With HSE06@PBE, we obtain for WSeS (Cm) (+2% biaxial strain in the (001) plane, other dimensions held) a calculated smallest direct gap of 1.332 eV. As measured, WSeS (alloy, P63/mmc) has an optical gap of 1.77 eV (1 layer, micro-photoluminescence peak).

Calculations on ZnGeCSe (I212121) with SevenNet-l3i5 (machine-learned potential) (remark: without LO-TO splitting) yield a top optical phonon of 600 cm⁻¹.

With GGA-PBEsol, we obtain for Be12Cr (I4/mmm) a volume of 8.2 Å³ per atom.

With WC, we obtain for LaLuY2O6 (Pm) (-1% uniaxial strain along [010]) a calculated smallest direct gap of 3.840 eV.

With GGA-PBE, we obtain for HfZr (P-6m2) (+1% biaxial strain in the (0001) plane) a density of states within about 0.2 eV of the Fermi level of 0.900 states/eV per atom, a mean Fermi velocity of 3.214 10⁵ m/s, an energy relative to the unstrained cell of 2.664 meV/atom and a mean in-plane stress, positive in tension of 1.753 GPa.

Calculations on Li2NbO2 (C2/m) with GGA-PBEsol yield a mean distance from the Nb site to its 6 nearest neighbours of 2.290 Å.

With LDA, we obtain for TaNbMn4 (F-43m) (remark: doubtful) a net moment of 0.00 μB per atom.

With PET-OMAD-S (machine-learned potential), we obtain for Sn4PbGeSe6 (C2/m) a volume of 25.9 Å³ per atom.

With GGA-PBE, we obtain for In3GaAl2P6 (P3m1) a calculated smallest direct gap of 0.901 eV.

Calculations on CdIn2Se2Te2 (Aem2) with MACE-MPA-0 (machine-learned potential) yield a bulk modulus of 25 GPa.

With GFN1-xTB (tight binding), we obtain for Al4As3Sb (Cm) a lowest optical phonon at the zone centre (negative if imaginary) of -25.68 cm⁻¹.

With PET-OMat-S (machine-learned potential), we obtain for Zr2AgIn (P4mm) a shear modulus (Hill average) of 14.12 GPa, a Young's modulus (Hill average) of 40.09 GPa, an elastic constant C11 of 91.22 GPa, an elastic constant C12 of 87.94 GPa, an elastic constant C13 of 83.66 GPa and an elastic constant C33 of 81.89 GPa.